First-principles data

Compound; Symmetry; System; Method; Remark; Result; lab value
AlAs₂NP₂; P3m1; -; DFT (PBEsol); -; volume 19.5 Å³ per atom; -
trigonal tellurium; -; +1.6% uniaxial strain along [11-20]; DFT (PBEsol); -; "lattice constant a 4.301 Å; lattice constant c 5.924 Å; density 6.633 g/cm³; mean distance to the nearest neighbour 2.899 Å; shortest distance from Te to its first shell of neighbours 2.899 Å; longest distance from Te to its first shell of neighbours 2.903 Å"; "unstrained Te (hexagonal (trigonal symmetry), P3121): a = 4.45, c = 5.91 Å; unstrained Te (hexagonal-rhombohedral, metallic, P3121): density = 6.24 g/cm³"
3R-molybdenum disulfide; R3m; +1% biaxial strain in the (0001) plane; PBE+D3(BJ); -; strain normal to the (0001) plane -0.530 %; -
SiSn; Pmma; -2.4% biaxial strain in the (001) plane, other dimensions held; PET-MAD-S 1.6 (machine-learned potential); -; lowest optical phonon at the zone centre (negative if imaginary) 72.19 cm⁻¹; -
Al₂B₃N₅; R3m; +3% uniaxial strain along [0001]; DFT (PBE); -; calculated band gap 2.39 eV; -
GeSi5; P3m1; -2% uniaxial strain along [0001]; PET-OMAD-S (machine-learned potential); -; volume 20.2 Å³ per atom; -
Sn4S5Se3; Cm; -1.5% uniaxial strain along [010]; PBE+D3(BJ); -; "energy relative to the unstrained cell 1.823 meV/atom; uniaxial stress, positive in tension -1.641 GPa"; -
ordered Sc₀.₇₅In₀.₂₅N; Pm3̄m; at 15 GPa; DFT (r2SCAN); without LO-TO splitting; top optical phonon 596 cm⁻¹; -
AgBr₆K₂Sb; Fm3̄m; -; DFT (PBEsol); -; hole mass (harmonic mean over directions) 0.294 m_e; -
ordered In₂S₁.₅Te₁.₅; C2/m; +2% biaxial strain in the (100) plane; rVV10; -; volume 29.0 Å³ per atom; -
Ge₂Sc₂Te₅; P3̄m1; -; DFT (PBEsol); -; mean electron mass 0.50 electron masses; -
AgH₂KO₂; Pm; -; DFT (PBE); -; mean distance from the K site to its 7 nearest neighbours 2.736 Å; -
ordered ZnS₀.₅Se₀.₅; P6₃mc; +3% biaxial strain in the (0001) plane; Stillinger-Weber (force field); -; volume 22.2 Å³ per atom; -
O₆SnSr₂Zr; P4/m; -; HSE06@PBE; -; calculated band gap 5.18 eV; -
ordered In₀.₅Ga₀.₅P₀.₇₅As₀.₂₅; Pmm2; -; DFT (PBEsol); -; "lattice constant a 4.019 Å; lattice constant b 8.068 Å; lattice constant c 5.744 Å; density 4.787 g/cm³; mean distance to the nearest neighbour 2.428 Å"; -
LuO₈ScTa₂; P2; -; DFT (PBEsol); -; calculated smallest direct gap 3.994 eV; -
AgAu₂In; F4̄3m; -; MACE-MPA-0 (machine-learned potential); without LO-TO splitting; top optical phonon 125 cm⁻¹; -
BSbO4; I-4; -; rSCAN; doubtful; hole mass (harmonic mean over directions) 2.906 m_e; -
Pd₇Se₂; P2₁/c; -3.6% biaxial strain in the (010) plane, other dimensions held; DFT (PBE); -; density of states within about 0.4 eV of the Fermi level 0.516 states/eV per atom; -
K3NaCr2O8; P-3m1; +2% biaxial strain in the (10-10) plane; CHGNet 0.3.0 (machine-learned potential); -; "energy relative to the unstrained cell -1.965 meV/atom; mean in-plane stress, positive in tension 0.019 GPa"; -
rock-salt GeSe; Fm-3m; -; DFT (r2SCAN); -; volume 22.0 Å³ per atom; GeSe (Pnma): volume = 22.91 Å³/atom (diffraction)
La₂O₆SnSr; P2₁/c; at 6 GPa; DFT (PBEsol); doubtful; hole mass (harmonic mean over directions) 1.737 m_e; -
HfS₄Sn; Cmmm; -0.75% uniaxial strain along [100]; optB88-vdW; -; density of states within about 0.2 eV of the Fermi level 0.076 states/eV per atom; -
Al₂O₆PbTi; P4/mmm; at 2.5 GPa; DFT (PBE); -; "lattice constant a 3.693 Å; lattice constant c 7.430 Å; density 6.636 g/cm³; mean distance to the nearest neighbour 1.979 Å; shortest distance from Pb to its first shell of neighbours 2.612 Å; longest distance from Pb to its first shell of neighbours 2.826 Å"; -